Calculated properties

formula	space group	case	experimental value	functional	remark	theoretical smallest direct gap [eV]
CaMg2Bi2	P-3m1	+1.5% biaxial strain in the (0001) plane, other dimensions held	-	vdW-DF3-opt2	-	0.386
Al2InN3	I-4m2	uniaxially strained by +3% along [110]	-	DD-r²SCANH	-	3.322
Al3PSb2	P3m1	P = 3 GPa	-	r²SCAN0	-	2.031
YCsTe2	P6_3/mmc	-	-	hybrid DFT (HSE06)	-	2.810
tetradymite-type Bi2Te2Se	R-3m	+1.8% shear strain between [11-20] and [1-100]	unstrained Bi2Te2Se (kawazulite, rhombohedral tetradymite-type, R-3m): band gap = 0.3 eV (single crystal, 295 K, infrared reflectance with Kramers-Kronig analysis)	GW (G0W0@r²SCAN)	-	0.653
Al3InP2As2	Amm2	+3.6% [100] uniaxial strain, lateral dimensions fixed	-	hybrid DFT (HSE06)	-	2.060
Al3As2Sb	Imm2	+1.5% biaxial strain in the (010) plane	-	hybrid DFT (HSE06)	-	1.816
ZrZnO3	Pnma	-	-	hybrid DFT (HSE06)	-	4.846
AlN	Fm-3m	-1.2% biaxial strain in the (001) plane	AlN (F-43m): smallest direct gap = 5.93 eV (film, spectroscopic ellipsometry)	DFT (PBEsol)	-	5.740
BiPdSc	F-43m	fixed LaPdBi cell	-	B3LYP	doubtful: the run may have ended in a false, metastable or unconverged electronic or spin state	0.322
LaHTe2	P2_1/m	-	-	BLYP	-	1.582
InRbCs2F6	R-3	-	-	hybrid DFT (HSE06)	-	7.891